Calculated properties

| compound | space group | theory | volume per atom [Å3/atom] | measured |
|---|---|---|---|---|
| LaNbO4 | P2/c | r2SCAN | 13.8 | LaNbO4 (C2/c): volume = 13.95 Å³/atom (diffraction) |
| Ba$_{2}$Te$_{7}$O$_{16}$ | No. 8 | r2SCAN | 19.6 | - |
| ScZr$_{4}$Pd$_{5}$Pt$_{10}$ intermetallic | No. 123 | revTPSS | 15.8 | - |
| LiIn3As2Se2 | P-4m2 | r2SCAN+rVV10 | 26.9 | - |
| TiTaO$_{4}$ (titanium tantalum oxide) | No. 13 | r2SCAN | 11.2 | - |
| BaWO$_{3}$F$_{2}$ | No. 59 | HSE06 | 14.8 | - |
| SrB2O3F2 | P31m | rev-vdW-DF2 | 9.9 | - |
| Cs2ScRe(CN)6 | Fm-3m | r2SCAN+rVV10 | 19.3 | - |
| CuAlGe$_{2}$P$_{4}$ | No. 82 | r2SCAN+rVV10 | 19.3 | - |
| BaSn2O5 | Pbam | HSE06 | 14.9 | - |
| ordered Ge$_{0.5}$Si$_{0.5}$O$_{2}$ | No. 152 | r2SCAN | 13.0 | - |
| Sc$_{2}$B$_{2}$S | No. 187 | r2SCAN | 12.9 | - |
| rock-salt zinc monoxide | - | r2SCAN | 9.7 | ZnO (P63mc): volume = 11.90 Å³/atom (293 K, diffraction) |
| ScFeCo$_{4}$Al$_{2}$ intermetallic | No. 141 | PBEsol | 11.9 | - |
| ScRh$_{3}$C (scandium rhodium carbide) | No. 221 | SCAN | 13.3 | - |
| Zn$_{4}$B$_{6}$O$_{13}$ | No. 217 | r2SCAN | 9.0 | volume = 9.07 Å³/atom (140 K, diffraction) |
| CsI2Cl5 | P21/m | r2SCAN+rVV10 | 32.6 | - |
| ordered Hg$_{0.25}$Zn$_{0.75}$Se$_{0.5}$S$_{0.5}$ | No. 42 | HSE06 | 22.9 | - |
| Ti$_{3}$ON | No. 148 | r2SCAN | 11.1 | - |
| AgMg$_{2}$InTe$_{4}$ (silver magnesium indium telluride) | No. 121 | r2SCAN+rVV10 | 33.4 | - |
| Sr$_{2}$CuBi intermetallic | No. 225 | r2SCAN+rVV10 | 30.7 | - |
| Cs$_{2}$MgSb (cesium magnesium antimonide) | No. 160 | r2SCAN | 56.9 | - |
| HgIn$_{2}$GaS$_{3}$ (mercury indium gallium sulfide) | No. 164 | HSE06+D3 | 24.9 | - |
| WO3 | Fd-3m | r2SCAN+U | 16.8 | WO3 (P21/c): volume = 13.24 Å³/atom (diffraction) |
| LuZnHfN3 | R3m | r2SCAN+rVV10 | 12.4 | - |
| beryllium telluride | No. 160 | r2SCAN | 22.6 | - |
| CoAu$_{2}$AlO$_{4}$ (cobalt gold aluminum oxide) | No. 10 | r2SCAN | 11.0 | - |
| SnGe$_{2}$O$_{6}$ | No. 60 | HSE06 | 9.9 | - |
| LiPdH2 | R-3m | r2SCAN | 8.4 | - |
| Li$_{3}$Ag$_{5}$Si$_{4}$P$_{8}$ | No. 120 | r2SCAN | 18.5 | - |
| Ca$_{2}$GeN$_{2}$ | No. 135 | r2SCAN | 15.6 | - |
| Li$_{2}$ScMgSnSb | No. 156 | HSE06 | 20.0 | - |